Computed values

According to GGA-PBE, the (100) face of AlHf2Ni2 (P4/mbm, No. 127) (10.5 Å thin film) has a vacuum work function of 3.76 eV. When MoTe2 (2H, P63/mmc) is measured, the work function is 4.8 eV ((001) face, 300 K, photoelectron spectroscopy). According to GGA-PBE, the (001) face of molybdenum(IV) telluride (MoTe2) (Pa-3, No. 205) (10.1 Å thin film) (remark: doubtful: the cells may differ in a second way, such as a distortion that only some of them made, so their differences needn't come from the stated change) has a vacuum work function of 4.60 eV. At the r2SCAN+D3(BJ) level, a free-standing 2D crystal of 1T-titanium(IV) selenide (P-3m1, No. 164) (1L) (remark: doubtful) shows a vacuum work function of 5.40 eV. According to r²SCAN, the (010) face of CdMgO4Zn2 (Amm2, No. 38) (3.9 Å thin film) has a vacuum work function of 5.79 eV. At the PBE+D3(BJ) level, the (010) face of trisilver tetroxide (Ag3O4) (P21/c, No. 14) (9.2 Å thin film) shows a vacuum work function of 6.10 eV. According to GGA-PBE, the (11-20) face of MoN2V (P-6m2, No. 187) (8.5 Å thin film) has a vacuum work function of 4.28 eV. According to GGA-PBEsol, the (010) face of C4MoTaV2 (C2/m, No. 12) (7.5 Å thin film) has a vacuum work function of 4.48 eV. Measurements on TaSi2 (P6222) find a work function of 4.71 eV (298 K). At the r²SCAN level, the (001) surface of TaSi2 (I4/mmm) (16.3 Å film) shows a vacuum work function of 4.17 eV. According to GGA-PBEsol, the (110) face of InN2Sc (P4/mmm, No. 123) (6.8 Å thin film) (remark: doubtful) has a vacuum work function of 4.01 eV. According to GGA-PBE, Cd substituting for In in a sheet of InGaSe2 (1 in 9) (remark: doubtful) has a vacuum work function of 5.75 eV. At the GGA-PBE level, the (100) surface of TiPtSi2 (Pmn21) (5.3 Å film) shows a vacuum work function of 4.27 eV. According to GGA-PBE, the (111) surface of Mn3Ge (Pm-3m) (10.4 Å film) has a vacuum work function of 4.56 eV. At the DFT-LDA level, the (101) face of FeMn (P4/mmm, No. 123) (11.9 Å thin film) (remark: doubtful) shows a vacuum work function of 5.07 eV. At the HSE06+D3(BJ) level, the (001) face of SeTe11 (C2, No. 5) (17.7 Å thin film) shows a vacuum work function of 4.91 eV. At the DFT-LDA level, a (10-10) slab of Mo2Nb (parent-cubic {211} orientation, thickness of about 12 Å, with replacement of the outermost molybdenum by tungsten) shows a vacuum work function of 3.95 eV. When the (111) surface of Pd (Fm-3m) is measured, the work function is 5.44 eV ((111) face). According to WC, the (111) face of face-centered cubic palladium (9.0 Å thin film) has a vacuum work function of 5.38 eV. In experiments on Pb (Fm-3m), the work function is 4 eV (value at 0 K). At the PW91 level, the (001) surface of Pb (Fm-3m) (14.8 Å film) shows a vacuum work function of 3.85 eV. In experiments on C (graphene, P63/mmc), the work function is 4.6 eV (monolayer). At the rVV10 level, a sheet of C (R-3m) (4 layers) shows a vacuum work function of 4.32 eV. According to GGA-PBEsol, the (11-20) face of CoCuNi (P3m1, No. 156) (6.2 Å thin film) has a vacuum work function of 4.58 eV. At the GGA-PBEsol level, the (010) face of C3MoNbW (Amm2, No. 38) (4.4 Å thin film) shows a vacuum work function of 4.19 eV. According to r²SCAN, a free-standing 2D crystal of NbTe4W (Cm, No. 8) (1L) has a vacuum work function of 5.02 eV. At the GGA-PBEsol level, the (11-20) surface of VCoNiSi3 (R3m) (3.8 Å film) shows a vacuum work function of 4.77 eV. At the r2SCAN+rVV10 level, a free-standing 2D crystal of MoSTe (P63mc, No. 186) (3L) shows a vacuum work function of 3.37 eV. At the DFT-LDA level, a sheet of Ta3Te5S (remark: doubtful) shows a vacuum work function of 4.77 eV.